Al4NP2As (Pmm2), -0.5% uniaxial strain along [001] by DFT (LDA) -> volume 17.4 Å³ per atom
AsSeF (No. 11) by r2SCAN+D3(BJ) -> volume 21.5 Å³ per atom
TiP2S6 (R3) by PET-OMAD-S+D3(BJ) (machine-learned potential) -> volume 19.5 Å³ per atom [experiment: TiP2S6 (Fdd2): volume 24.13 Å³/atom (diffraction)]
tetragonal SrCuO2, ε_[100] = +2.25%, uniaxial by DFT (r2SCAN) -> volume 13.3 Å³ per atom
Pt3Se8 (No. 148) by MACE-MPA-0 (machine-learned potential) -> volume 21.4 Å³ per atom
TaMoRhPt (No. 47) by DFT (PBEsol) -> volume 15.1 Å³ per atom
Rb2Zn2OSe2 (No. 12), ε_[100] = +2%, uniaxial by DFT (r2SCAN) -> volume 24.3 Å³ per atom
Sr3YSi4 (No. 8) by DFT (PBEsol) -> volume 25.1 Å³ per atom
LaBiO4 (No. 88) by DFT (LDA) -> volume 14.2 Å³ per atom
LaAg2InO4 (P-3m1) by rMS-RPBEl -> volume 17.7 Å³ per atom
GaIn4As3Sb2 (No. 160) by vdW-DF2 -> volume 34.1 Å³ per atom
Sr3GeO (No. 74) by DFT (r2SCAN) -> volume 25.7 Å³ per atom [experiment: Sr3GeO (Pnma): volume 25.73 Å³/atom (diffraction)]
calcium nitride fluoride (Ca2NF) (No. 227) by DFT (r2SCAN) -> volume 15.3 Å³ per atom
LaNi4In (No. 216) by hybrid DFT (HSE06) -> volume 15.2 Å³ per atom
1:2 ordered perovskite barium calcium tantalate by OFR2 -> volume 14.5 Å³ per atom
NiCu4 (No. 87), -1.2% equibiaxial strain in (001) by PET-OMAD-S (machine-learned potential) -> volume 11.0 Å³ per atom
iridium (Ir) (No. 139) by vdW-DF3-opt1 -> volume 14.7 Å³ per atom [experiment: Ir (Fm-3m): volume 14.15 Å³/atom (diffraction)]
AgMnInS3 (No. 1), +1% equibiaxial strain in (001) by DFT (PBEsol) -> volume 22.6 Å³ per atom
Sc2SSe2 (No. 166) by r2SCAN+D3(BJ) -> volume 22.8 Å³ per atom
Ca2AuP (No. 225) by PET-OMat-S (machine-learned potential) -> volume 23.1 Å³ per atom
MoTiSiGe3 (No. 5) by DFT (r2SCAN) -> volume 15.0 Å³ per atom
Al8P4As3Sb (No. 156), ε_[11-20] = -1.5%, uniaxial by SevenNet-0 (machine-learned potential) -> volume 22.6 Å³ per atom
CsNaOsO4 (I-4) by DFT (r2SCAN) -> volume 23.4 Å³ per atom
Sc2TiNbO7 (No. 8) by DFT (r2SCAN) -> volume 13.5 Å³ per atom